* Li2 Pb1 Pt1 (F$\bar{4}$3m, no. 216): r²SCAN+rVV10 mean atomic volume 17 Å^3/atom
* In1 Li1 Mo2 O8 (C2/c, no. 15): DFT (PBEsol) mean atomic volume 11 Å^3/atom [measured: volume 11.33 Å³/atom (diffraction)]
* Co1 La1 Ru3 Y1 (P$\bar{3}$m1, no. 164), spin-restricted: DFT (PBE) mean atomic volume 18 Å^3/atom
* BaAlF5 (P21): r2SCAN meta-GGA mean atomic volume 13 Å^3/atom [measured: BaAlF5 (P212121): volume 13.55 Å³/atom (diffraction)]